First-principles data

With HSE06, we obtain for B6 Be4 O12 S1 [I-43m] a calculated smallest direct band-gap energy E$_g$,dir of 9.09 eV and a calculated E$_g$^SOC of 9.07 eV.
With r2SCAN, we obtain for Cu1 Na3 O3 [P4$_2$/mnm] a calculated smallest direct band-gap energy E$_g$,dir of 1.53 eV.
With HSE06, we obtain for Cs3NaW2O8 [P-3m1] a calculated smallest direct band-gap energy E$_g$,dir of 6.66 eV, a calculated E$_g$^SOC of 6.58 eV and a calculated direct gap E$_g$,dir with spin-orbit coupling included of 6.65 eV.
Calculations on Al1 Mg1 S4 Y1 [Imma] with HSE06 yield a calculated smallest direct band-gap energy E$_g$,dir of 2.14 eV and a calculated E$_g$^SOC of 2.12 eV.
Calculations on Er1 Na3 Sc2 Se6 [C2/m] with HSE06 (remark: 4f levels left out) yield a calculated smallest direct band-gap energy E$_g$,dir of 2.98 eV.
With HSE06, we obtain for Al3 Gd1 O7 Sr1 [Cmm2] a calculated smallest direct band-gap energy E$_g$,dir of 6.18 eV.
Calculations on H3 I1 Li4 O3 [P2$_1$/m] with HSE06 yield a calculated smallest direct band-gap energy E$_g$,dir of 5.61 eV, a calculated E$_g$^SOC of 5.32 eV and a calculated direct gap E$_g$,dir with spin-orbit coupling included of 5.32 eV.
Calculations on K2BeSe2 [Ibam] with r2SCAN+rVV10 yield a calculated smallest direct band-gap energy E$_g$,dir of 3.52 eV.
Calculations on FrBaSbS4 [P21/m] with HSE06 yield a calculated smallest direct band-gap energy E$_g$,dir of 3.10 eV, a calculated E$_g$^SOC of 3.09 eV and a calculated direct gap E$_g$,dir with spin-orbit coupling included of 3.09 eV.
With r2SCAN+rVV10, we obtain for I6 Li3 Sc1 [C2] a calculated smallest direct band-gap energy E$_g$,dir of 2.63 eV and a calculated E$_g$^SOC of 2.25 eV.
With r2SCAN+rVV10, we obtain for ordered NBr$_{0.5}$Cl$_{0.5}$ [C2/c] a calculated smallest direct band-gap energy E$_g$,dir of 2.34 eV.
Calculations on Cd4PoSe3 [Pmm2] with HSE06 yield a calculated smallest direct band-gap energy E$_g$,dir of 0.61 eV, a calculated E$_g$^SOC of 0.26 eV and a calculated direct gap E$_g$,dir with spin-orbit coupling included of 0.26 eV.
Calculations on AgAl11O17 [Ama2] with HSE06 yield a calculated smallest direct band-gap energy E$_g$,dir of 5.00 eV and a calculated E$_g$^SOC of 4.86 eV.
With HSE06, we obtain for O5 Sc1 Sr2 Tl1 [Ima2] a calculated smallest direct band-gap energy E$_g$,dir of 2.38 eV, a calculated E$_g$^SOC of 2.41 eV and a calculated direct gap E$_g$,dir with spin-orbit coupling included of 2.41 eV.
With r2SCAN+U, we obtain for F5 Ni1 Sb1 [P-1] a calculated smallest direct band-gap energy E$_g$,dir of 4.35 eV and a calculated E$_g$^SOC of 4.33 eV.
Calculations on Bi3 O14 Ta3 Zn2 [R-3m] with HSE06 yield a calculated smallest direct band-gap energy E$_g$,dir of 3.65 eV, a calculated E$_g$^SOC of 3.00 eV and a calculated direct gap E$_g$,dir with spin-orbit coupling included of 3.00 eV.
Calculations on HfGe2O6 [C2/c] with HSE06 yield a calculated smallest direct band-gap energy E$_g$,dir of 5.99 eV, a calculated E$_g$^SOC of 5.97 eV and a calculated direct gap E$_g$,dir with spin-orbit coupling included of 5.99 eV.
With HSE06, we obtain for I1 La1 N2 Th1 [P2$_1$/m] a calculated smallest direct band-gap energy E$_g$,dir of 3.19 eV, a calculated E$_g$^SOC of 2.87 eV and a calculated direct gap E$_g$,dir with spin-orbit coupling included of 3.14 eV.
Calculations on C12H30N4O4 [P-1] with HSE06 yield a calculated smallest direct band-gap energy E$_g$,dir of 7.15 eV and a calculated E$_g$^SOC of 7.08 eV.
With r2SCAN, we obtain for Ca1 Cu1 S1 Se2 Tm1 [Cmcm] (remark: 4f levels left out) a calculated smallest direct band-gap energy E$_g$,dir of 1.69 eV.
With r2SCAN+rVV10, we obtain for Fr4RbP4 [Cm] a calculated smallest direct band-gap energy E$_g$,dir of 0.46 eV and a calculated E$_g$^SOC of 0.14 eV.
Calculations on B1 La1 S3 [Pna2$_1$] with HSE06 yield a calculated smallest direct band-gap energy E$_g$,dir of 3.49 eV and a calculated E$_g$^SOC of 3.46 eV. When it is measured, the band gap is 2.9 eV (powder, diffuse reflectance) and the band gap is 3.18 eV.
Calculations on SiO2 [Ima2] with HSE06 yield a calculated smallest direct band-gap energy E$_g$,dir of 7.70 eV and a calculated E$_g$^SOC of 7.45 eV. As measured, SiO2 (P42/mnm) has an optical gap of 8.75 eV (single crystal, 290 K, optical absorption threshold). As measured, SiO2 (quartz, P3121) has a band gap of 9.0 eV (approximate).
Calculations on Sn3PS4F3 [R3] with r2SCAN yield a calculated smallest direct band-gap energy E$_g$,dir of 2.81 eV and a calculated E$_g$^SOC of 2.54 eV.
With HSE06, we obtain for Li2 O4 Sr1 Ti1 [P3$_1$21] a calculated smallest direct band-gap energy E$_g$,dir of 6.12 eV and a calculated E$_g$^SOC of 5.92 eV.
With HSE06, we obtain for C$_5$H$_{13}$N$_3$O$_3$ [P-1] a calculated smallest direct band-gap energy E$_g$,dir of 5.72 eV and a calculated E$_g$^SOC of 5.69 eV.
Calculations on Br1 I2 Rb3 [P-3m1] with HSE06 yield a calculated smallest direct band-gap energy E$_g$,dir of 4.88 eV, a calculated E$_g$^SOC of 4.55 eV and a calculated direct gap E$_g$,dir with spin-orbit coupling included of 4.55 eV.
Calculations on C$_8$H$_{11}$ClCoN$_3$O$_5$P [C2/m] with r2SCAN+rVV10 yield a calculated smallest direct band-gap energy E$_g$,dir of 1.58 eV.
Calculations on Lu1 Na1 O8 Se2 [C2/m] with HSE06 yield a calculated smallest direct band-gap energy E$_g$,dir of 5.68 eV and a calculated E$_g$^SOC of 5.66 eV.
With HSE06, we obtain for 12R-lead(II) iodide [R-3m] a calculated smallest direct band-gap energy E$_g$,dir of 2.94 eV, a calculated E$_g$^SOC of 2.05 eV and a calculated direct gap E$_g$,dir with spin-orbit coupling included of 2.05 eV. In experiments on PbI2 (P-3m1), the band gap is 2.55 eV. In experiments on PbI2 (hexagonal, P-3m1), the band gap is 2.3 eV (300 K, direct).
With HSE06, we obtain for O12 P3 V1 Zr1 [R3c] a calculated smallest direct band-gap energy E$_g$,dir of 2.61 eV and a calculated E$_g$^SOC of 2.60 eV.
With HSE06, we obtain for As3 Rb1 Si3 [Pbam] a calculated smallest direct band-gap energy E$_g$,dir of 1.99 eV and a calculated E$_g$^SOC of 1.95 eV.